monoclinic ZnGeBr₂F₂ (C2, No. 5) by r2SCAN+rVV10 → formation enthalpy -1.54 eV atom⁻¹
hexagonal LiNbTe₂ (P6₃/mmc, No. 194) by DFT-r2SCAN → formation enthalpy -0.77 eV atom⁻¹
tetragonal potassium tetrafluorozincate (I4/mmm, No. 139) by rev-vdW-DF2 → formation enthalpy -2.73 eV atom⁻¹
RbCrO2 (R-3m) by r2SCAN+U+rVV10 → formation enthalpy -2.04 eV atom⁻¹
WO3 (P63) by DFT (LDA) → formation enthalpy -2.41 eV atom⁻¹ [expt.: WO3 (P21/c): formation enthalpy -842.9 kJ/mol]
hexagonal HoAuCd (P6̄2m, No. 189) by DFT-r2SCAN → formation enthalpy -0.74 eV atom⁻¹
Na4UOS4 (I4/m) by DFT-r2SCAN → formation enthalpy -1.65 eV atom⁻¹
rhombohedral WAsSe (R3̄m, No. 166) by DFT-r2SCAN → formation enthalpy -0.29 eV atom⁻¹
cubic ScFeRh₂ (Fm3̄m, No. 225) by DFT-r2SCAN → formation enthalpy -0.61 eV atom⁻¹
tetragonal AgFeSe₂ (P4̄m2, No. 115) by DFT-r2SCAN → formation enthalpy -0.29 eV atom⁻¹
ScHf4Ti2C (P-3m1) by DFT-r2SCAN → formation enthalpy -0.25 eV atom⁻¹
La3CuSiSe7 (P63) by r2SCAN+rVV10 → formation enthalpy -1.70 eV atom⁻¹
trigonal Tl₂BaTe₂ (P3̄m1, No. 164) by r2SCAN+rVV10 → formation enthalpy -1.00 eV atom⁻¹
Rb2BiF5 (P4/mmm) by DFT-r2SCAN → formation enthalpy -2.67 eV atom⁻¹
Li3InN2 (Ia-3) by DFT-HSE06 → formation enthalpy -0.34 eV atom⁻¹
hexagonal Ba₂CaBr₆ (P6̄2m, No. 189) by DFT-r2SCAN → formation enthalpy -2.44 eV atom⁻¹
orthorhombic HoCuS₂ (Pnma, No. 62) by DFT-r2SCAN → formation enthalpy -1.61 eV atom⁻¹
LiBeSb (F-43m) by r2SCAN+rVV10 → formation enthalpy -0.34 eV atom⁻¹
tetragonal ReO₂I₂ (I4/mmm, No. 139) by DFT-PBE → formation enthalpy -0.89 eV atom⁻¹
orthorhombic Na₅Bi₄Te (Pmmm, No. 47) by optB86b-vdW → formation enthalpy -0.39 eV atom⁻¹
Cd2SeBr2 (I-4m2) by HSE06+D3 → formation enthalpy -0.82 eV atom⁻¹
tetragonal Nb₃As₂Se₅ (I4mm, No. 107) by DFT-r2SCAN → formation enthalpy -0.79 eV atom⁻¹
tetragonal Ni₆SnSe₂ (I4mm, No. 107) by DFT-r2SCAN → formation enthalpy -0.20 eV atom⁻¹
hexagonal NaSnAs (P6₃mc, No. 186) by DFT-r2SCAN → formation enthalpy -0.42 eV atom⁻¹